First-principles data

compound; symmetry; system; method; remark; result; experiment
Mo₃HfN₄; P2/m; -1% biaxial strain in the (001) plane; GGA-PBE; -; "density of states within about 0.2 eV of the Fermi level 0.441 states/eV per atom; energy relative to the unstrained cell 4.329 meV/atom; mean in-plane stress, positive in tension -6.531 GPa"; -
NbBiBa₂O₆; Amm2; -; SevenNet-0 (machine-learned potential); -; volume 17.5 Å³ per atom; -
cubic BaZrO3; Pm-3m; -; GGA-PBE; -; formation energy -3.32 eV per atom; formation enthalpy -1780 kJ/mol (298 K, Barin's thermochemical tables)
Fe₂CoO₄; Fd3̄m; -; r2SCAN meta-GGA; -; magnetic moment 1.86 μB per atom; saturation moment per atom 0.529 μB (spinel)
NbInO₄; Cmmm; -; MACE-MPA-0 (machine-learned potential); -; volume 13.0 Å³ per atom; NbInO4 (P2/c): volume 11.96 Å³/atom (diffraction)
AlGaNP; R3m; -; PET-OMAD-S (machine-learned potential); -; "elastic constant C44 53.44 GPa; Poisson's ratio (Hill average) 0.290; Vickers hardness (empirical estimate) 7.926 GPa; longitudinal speed of sound in a polycrystal 6.827 km/s; transverse speed of sound in a polycrystal 3.710 km/s; elastic Debye temperature 495.0 K"; -
Co₆MoAl; P6̄m2; +0.8% biaxial strain in the (11-20) plane; GGA-PBE; -; "density of states within about 0.2 eV of the Fermi level 1.138 states/eV per atom; spin polarisation near the Fermi level -62.79 %; largest spin moment on one atom 1.056 μB; energy relative to the unstrained cell 1.505 meV/atom; mean in-plane stress, positive in tension 2.880 GPa"; -
InFeCsF₆; Imma; -; PBE+U; -; "lattice constant a 7.557 Å; lattice constant b 7.964 Å; lattice constant c 11.10 Å"; -
Zn₆CuO₇; R3m; -; MACE-MPA-0 (machine-learned potential); -; elastic constant C44 28.14 GPa; -
Sn₂S₂SeTe; P3m1; -1% uniaxial strain along [0001]; PBE+D3(BJ); -; "lattice constant a 3.802 Å; lattice constant c 23.95 Å; density 5.627 g/cm³; mean distance to the nearest neighbour 2.699 Å; shortest distance from Sn to its first shell of neighbours 2.619 Å; longest distance from Sn to its first shell of neighbours 2.932 Å"; -
TaK₂Cl₆; Fm3̄m; -; WC; -; density of states within about 0.2 eV of the Fermi level 0.771 states/eV per atom; -
LiSrGaP2; I-4m2; +2% uniaxial strain along [110]; GW (G0W0@PBE); -; calculated smallest direct gap 1.367 eV; -
H₂MnFeO₄; Pmc2₁; -1% uniaxial strain along [010]; r2SCAN meta-GGA; -; volume 8.4 Å³ per atom; -
LaSVO6; C2/c; -; PBE+U; -; formation energy -2.44 eV per atom; -
CoCu3; Cmmm; -; SevenNet-0 (machine-learned potential); without LO-TO splitting; highest zone-center phonon 222 cm⁻¹; -
Ag₅In₃O₄; C2/m; -; SevenNet-0 (machine-learned potential); -; formation energy -0.30 eV per atom; -
CsRbZrCl6; F-43m; -; SevenNet-0 (machine-learned potential); -; bulk modulus 9 GPa; -
Nb₂S₅; I4/mmm; -; SevenNet-0 (machine-learned potential); -; "shear modulus (Hill average) 20.24 GPa; Young's modulus (Hill average) 55.20 GPa; elastic constant C11 118.9 GPa; elastic constant C12 81.06 GPa; elastic constant C13 52.18 GPa; elastic constant C33 62.46 GPa"; -
V6SbN2; P312; -; PET-OMAD-S (machine-learned potential); -; "elastic constant C11 209.4 GPa; elastic constant C12 209.0 GPa; elastic constant C13 151.7 GPa; elastic constant C33 302.0 GPa; elastic constant C44 82.23 GPa"; -
Li₂NaF₃; I4/mmm; +2% uniaxial strain along [001]; GGA-PBE; -; calculated band gap 7.25 eV; -
Cd3MgSe4; Cmmm; -; GGA-PBEsol; -; volume 21.9 Å³ per atom; -
Li3AuCl4; I4/mmm; -; PET-MAD-S 1.6 (machine-learned potential); -; formation energy -1.53 eV per atom; -
SnO; Pmn2₁; -; DFT-LDA; -; volume 17.3 Å³ per atom; SnO (P4/nmm): volume 17.48 Å³/atom (diffraction)
SrLiFeO3; P2/m; -; GGA-PBEsol; -; calculated band gap 0.00 eV; -